monoclinic PtAlF₆ in C2/m, No. 12, constrained to the PtInF₆ lattice / r2SCAN+rVV10 / mean nearest-neighbour distance: 1.896 Å / average nearest-neighbor distance at the 6-coordinate Al site: 1.900 Å
tetragonal NaLiAg₂HfS₄ in P-42m, No. 111, -2% (001) biaxial strain / DFT-r2SCAN / strain energy: 4.711 meV per atom / mean in-plane stress σ∥ (positive = tensile): -1.563 GPa
hexagonal Zr₃NiAuCuAl₃ in P-6, No. 174 / DFT-PBEsol / bulk modulus: 142 GPa
CdZn3S3Te in P3m1 / DFT-PBEsol / softest optical mode frequency at q = 0 (negative if unstable): 37.30 cm⁻¹
rhombohedral Mg₂Pb₃S₅ in R-3m, No. 166, -1% strain applied along the [1-100] axis / DFT-HSE06 / computed E_gap: 0.63 eV
hexagonal Li₇Sb in P-6m2, No. 187 / OFR2 / E_f: -0.26 eV/atom
monoclinic HfTeSe in C2/m, No. 12, +1.5% (100) biaxial strain / optB88-vdW / computed lowest direct band-gap energy E_dir: 0.408 eV
rhombohedral Hg₃S₂Te in R3m, No. 160 / DFT-r2SCAN / theoretical density: 7.558 g cm⁻³ / mean nearest-neighbour distance: 2.608 Å / unit-cell parameter a: 4.339 Å / c-axis length: 32.08 Å / average nearest-neighbor distance at the 4-coordinate Hg site: 2.668 Å
trigonal CaScCu₂Pb₂ in P-3m1, No. 164, +0.5% (0001) biaxial strain / DFT-HSE06 (remark: doubtful) / strain energy: 0.482 meV per atom
triclinic SnPbCl₂I₂ in P-1, No. 2 / B1WC (remark: doubtful: it includes the strain energy of another functional's geometry) / ΔH_mix relative to PbClI (C2/m) and SnClI (C2/m): 0.275 meV per atom
tetragonal Ba₄Ge₃O₁₀ in I4/mmm, No. 139, uniaxially strained by +1.5% along [110], zero transverse strain / rigid-ion Morse (force field) / strain energy: 2.594 meV per atom / applied uniaxial stress (σ > 0 for tension): 4.139 GPa
ZnIn2 in I4/mcm / DFT-PBEsol / bulk modulus: 53 GPa
trigonal CuAl₅ in P-3m1, No. 164 / DFT-HSE06 / electronic DOS in a window of about ±0.2 eV centered on the Fermi energy: 0.345 states/eV per atom
cubic HfScZnGa in F-43m, No. 216 / MS-B86bl / electronic DOS in a window of about ±0.2 eV centered on the Fermi energy: 0.467 states/eV per atom / average band velocity magnitude at EF: 3.433 10⁵ m/s
orthorhombic LiCrO₂ in Cmcm, No. 63 / DFT-r2SCAN / E_f: -2.38 eV/atom
Hg3BiClI2 in Pm / B3PW91 / volume per atom: 41.1 Å^3/atom
trigonal Se in P3₁21, No. 152, shear strain of +1.5% between the [11-20] and [0001] directions / rev-vdW-DF2 / strain energy: 0.597 meV per atom / shear stress: 0.509 GPa
cubic Ca₆ZrS₈ in Fm-3m, No. 225 / DFT-HSE06 / unit-cell parameter a: 11.32 Å / theoretical density: 2.696 g cm⁻³ / mean nearest-neighbour distance: 2.718 Å
tetragonal ScGe₂TaO₈ in I-4, No. 82 / DFT-r2SCAN / volume per atom: 10.0 Å^3/atom
monoclinic ordered Zn₁.₅Cd₀.₅OS in C2, No. 5, +3% (001) biaxial strain / OFR2 / strain energy: 9.542 meV per atom / mean in-plane stress σ∥ (positive = tensile): 3.199 GPa
Ta2ZrWC2 in P3m1 / rSCAN / volume per atom: 14.1 Å^3/atom
CsLiTeBr6 in P312 / DFT-PBEsol / static εr: 8.7
orthorhombic YAlO₃ in Pnma, No. 62, at 3 GPa / DFT-r2SCAN / softest optical mode frequency at q = 0 (negative if unstable): 133.4 cm⁻¹ / average high-frequency dielectric constant: 3.847 / mean long-wavelength refractive index: 1.961 [expt.: YAlO3 (Pnma) at ambient pressure: refractive index = 1.938 (at 589 nm); YAlO3 (orthorhombic distorted perovskite (Pbnm), Pnma) at ambient pressure: electronic permittivity = 3.625 (single crystal, along b, 300 K, spectroscopic ellipsometry)]
NbRuCo2 in P4/mmm / DFT-HSE06 (remark: without LO-TO splitting) / highest-frequency Γ mode without LO–TO splitting: 254 cm⁻¹
orthorhombic Mn₅Pt in Cmmm, No. 65 / DFT-PBEsol (remark: doubtful) / polycrystalline longitudinal sound velocity: 5.722 km/s / polycrystalline transverse sound velocity: 3.475 km/s / Debye temperature ΘD from the average sound velocity: 502.8 K
MgHgSeTe in R3m / PBEsol+D3(BJ) / electron effective mass: 0.05 m_e
tetragonal SrMg₂H₆ in P4/mmm, No. 123 / optB86b-vdW / volume per atom: 12.7 Å^3/atom
orthorhombic V₃Cr₂ in Fmmm, No. 69 / vdW-DF-cx / electronic DOS in a window of about ±0.4 eV centered on the Fermi energy: 1.187 states/eV per atom
Sn2SiGe2 in R3m / DFT-r2SCAN / E_f: 0.08 eV/atom
Ba4SbP in P4/mmm / DFT-HSE06 / bulk modulus: 28 GPa
spinel CdIn₂O₄ in Fd-3m, No. 227, +2% equibiaxial strain in (110), other strain components zero / DFT-PBEsol (remark: without LO-TO splitting) / highest-frequency Γ mode without LO–TO splitting: 547 cm⁻¹
hexagonal Ga₂S₃ / HSEsol / computed E_gap: 2.85 eV [expt.: Ga2S3 (Cc): band gap = 3.2 eV]